Calculated properties

[PET-MAD-S 1.6 (machine-learned potential)] trigonal Cd₂STe in P3m1, Sb replacing S (site 2 of 3), 1/9 substitution: substitutional energy = 1.85 eV
[HSE06 hybrid DFT] tetragonal Co₂PdNi₂ in I4/mmm: magnetic moment per atom = 1.16 Bohr magnetons per atom
[DFT (PBEsol)] rhombohedral Zn₂In₂O₅ in R3m, (112̄0) face, 3.4 Å thick: electron affinity = 4.76 eV
[rVV10] monoclinic WMoS₃Se in Cm, 2D sheet, 1 layer thick (remark: doubtful): ionization energy = 6.00 eV
[HSE06 hybrid DFT] trigonal Co₂Ga₂Ge in P3̄m1, (101̄0) face, 6.8 Å thick (remark: doubtful: it includes the strain energy of another functional's geometry): γ_surf = 1.84 J/m^2
[HSE06 hybrid DFT] Pd6NiAl2, (001) film, about 12 Å thick ({110} on the underlying tetragonal axes), with Mg for the outermost Al: computed energy gap = 0.00 eV
[PET-OMat-S (machine-learned potential)] cubic Co₈Fe₄SiGe₃ in Pm3̄m: K_0 = 165 GPa
[r2SCAN+D3(BJ)] 1T-PtSe₂, Mg replacing Pt, x_Mg = 16.7%: a-axis length = 3.756 Å, cell parameter along the c axis = 5.069 Å, mean distance between the dopant and its 6 nearest neighbours = 2.649 Å, relative change in volume per atom = -1.659 %
[optB88-vdW] tetragonal Ba₂AgZn₇ in P4̄m2: electronic density of states near the Fermi level (within about 0.4 eV) = 0.592 states/eV per atom
[MS-B86bl] FePt2 in I4/mmm, (001) surface, 5.7 Å film (remark: doubtful: it includes the strain energy of another functional's geometry): γ_surf = 1.65 J/m^2
[r2SCAN meta-GGA] rhombohedral PdAl₄Si in R3̄m, (112̄0) face, 6.3 Å thick: γ_surf = 1.11 J/m^2
[DFT-LDA] YHf2Zn6 in P6/mmm (remark: doubtful: the average over energy may be far from the value at the Fermi level itself, and can even change the other way): electronic density of states near the Fermi level (within about 0.4 eV) = 0.641 states/eV per atom
[DD-RSH-CAM] 1T-HfSe₂: computed largest energy gap near the Fermi level = 1.224 eV, computed electronic gap between occupied and empty levels = 1.224 eV [measured: band gap 1.13 eV (n-type)]
[DFT (PBEsol)] orthorhombic W₃Mo₂ in Fmmm, (010) face, 8.9 Å thick: γ_surf = 3.40 J/m^2
[PET-MAD-S 1.6 (machine-learned potential)] chalcopyrite CdSnP₂: K_0 = 61 GPa
[HSE06 hybrid DFT] hexagonal AlB₂ in P6/mmm, Li replacing Al, 1/24 substitution: electronic density of states near the Fermi level (within about 0.4 eV) = 0.098 states/eV per atom
[HSE06 hybrid DFT] laurionite-type SrHOI, (010) face, 4.2 Å thick: electron affinity = 1.64 eV
[LAK] X2-Sc₂SiO₅ in C2/c, neutral He interstitial, pure-element reservoirs, 32-atom supercell (remark: doubtful: it includes the strain energy of another functional's geometry): formation energy = 0.72 eV
[OFR2] tetragonal YAlSn₂ in P4/mmm, neutral Al antisite on the Sn site, pure-element reservoirs, 32-atom supercell (remark: doubtful: it includes the strain energy of another functional's geometry): formation energy = 0.15 eV
[HSE06 hybrid DFT] hexagonal Cu₇Zn₂ in P6̄2m, (101̄0) face, 18.0 Å thick: computed energy gap = 0.00 eV
[DFT-LDA] tetragonal Cd₅Se₄Te in I4̄, (100) face, 14.6 Å thick (remark: doubtful: it includes the strain energy of another functional's geometry): γ_surf = 0.69 J/m^2
[r2SCAN meta-GGA] monoclinic MgAl₂Nb₆C₃ in Cm: electronic density of states near the Fermi level (within about 0.4 eV) = 0.362 states/eV per atom, G_VRH = 108.9 GPa, aggregate Young's modulus Y (VRH) = 268.4 GPa, ΔE_mix vs. R3m MgNb₂C and R3m AlNb₂C = -1.975 meV per atom, Poisson's ratio (Voigt–Reuss–Hill average) = 0.233, longitudinal wave velocity of the polycrystalline aggregate = 7.088 km s⁻¹
[DFT-LDA] GaAlBN3 in Cc, neutral B vacancy, 36-atom cell, from the pure elements (remark: doubtful: it includes the strain energy of another functional's geometry): formation energy = 8.23 eV
[r2SCAN+D3(BJ)] Cu2P in Fm-3m, (111) surface, 15.6 Å film: γ_surf = 1.19 J/m^2
[HSE06 hybrid DFT] tetragonal Ba₂LaRh in P4/nmm (remark: doubtful: it includes the strain energy of another functional's geometry): ΔH_f = -0.42 eV/atom
[DFT-LDA] rhombohedral Sc₄Pd₂AgGa in R3̄m: electronic density of states near the Fermi level (within about 0.4 eV) = 0.796 states/eV per atom
[r2SCAN meta-GGA] YbPb3 in Pm-3m: a-axis length = 4.868 Å, crystallographic density D_x = 11.44 g/cm^3, average nearest-neighbor distance = 3.442 Å, min. internuclear distance = 3.442 Å [measured: a = 4.867 Å (diffraction)]
[SevenNet-l3i5 (machine-learned potential)] monoclinic Bi₃GaO₆ in P2₁/c: G_VRH = 45.35 GPa, aggregate Young's modulus Y (VRH) = 120.9 GPa, Poisson's ratio (Voigt–Reuss–Hill average) = 0.333, longitudinal wave velocity of the polycrystalline aggregate = 4.437 km s⁻¹, polycrystalline transverse sound velocity = 2.221 km s⁻¹, elastic Debye temperature θ_D = 305.5 K
[sX-LDA] monoclinic CdHgZn₂S₄ in Pm, neutral S vacancy defect (next to 1 Cd, 2 Hg and 1 Zn), 32-atom simulation cell: computed largest energy gap near the Fermi level = 2.197 eV, computed electronic gap between occupied and empty levels = 2.197 eV
[DFT (PBEsol)] tetragonal CuTi₂Sb₃ in P4̄m2, Ge replacing Sb (5-fold site), 1/12 substitution: electronic density of states near the Fermi level (within about 0.4 eV) = 0.711 states/eV per atom
[PBEsol+SOC] PrAsO4 in I41/a, (001) surface, 11.5 Å film: maximum local spin moment = 1.867 μB, maximum absolute m_orb over all atomic sites = 1.460 μB
[HSE06 hybrid DFT] Ir4Cu in I4/m: C33 = 528.5 GPa, C44 = 221.0 GPa, Poisson's ratio (Voigt–Reuss–Hill average) = 0.268